{"compound": "cubic Zr3Al2O", "space_group": "No. 213", "method": "SevenNet-0 (machine-learned potential)", "enthalpy of formation [eV per atom]": -1.17}
{"compound": "Ta2MoSi2C5", "space_group": "P3m1", "method": "MGGAC", "electronic DOS in a window of about ±0.4 eV centered on the Fermi energy [states/eV per atom]": 0.411}
{"compound": "FeB2O4", "space_group": "C2/c", "system": "Cu substituting for Fe, 1 in 4", "method": "r2SCAN0", "remark": "not the ground state", "calculated HOMO-LUMO energy gap ΔEHL [eV]": 1.748, "total spin magnetic moment of the cell [μB]": 13, "maximum spin magnetic moment on a single atom [μB]": 3.653}
{"compound": "tetragonal SrCu2SiS4", "space_group": "No. 121", "system": "Bi-on-Si substitution (Bi_Si), 1 in 4", "method": "HSE06", "calculated width of the largest electronic gap close to EF [eV]": 2.000, "calculated HOMO-LUMO energy gap ΔEHL [eV]": 0.000, "measured": "undoped SrCu2SiS4 (P3121): band gap = 3.04 eV (powder, 295 K, diffuse reflectance)"}
{"compound": "tetragonal Ti5Si4", "space_group": "No. 92", "system": "Ga-on-Si substitution (Ga_Si) (site 2 of 2), 1 in 16", "method": "r2SCAN+D3(BJ)-ATM+SOC", "remark": "doubtful: it includes the strain energy of another functional's geometry", "substitution energy [eV]": 0.81}
{"compound": "Zr2Ti3N5", "space_group": "Immm", "method": "HSE06", "remark": "doubtful: it includes the strain energy of another functional's geometry", "enthalpy of formation [eV per atom]": -1.77}
{"compound": "trigonal BaCoO2", "space_group": "No. 152", "system": "neutral H interstitial (H_i), 36-atom cell, from the pure elements", "method": "vdW-DF2", "remark": "doubtful: it includes the strain energy of another functional's geometry", "formation energy [eV]": -0.31}
{"compound": "Zr6Ni2Si5Ge", "space_group": "P1", "system": "middle pair", "method": "PBEsol", "electronic DOS in a window of about ±0.4 eV centered on the Fermi energy [states/eV per atom]": 0.491}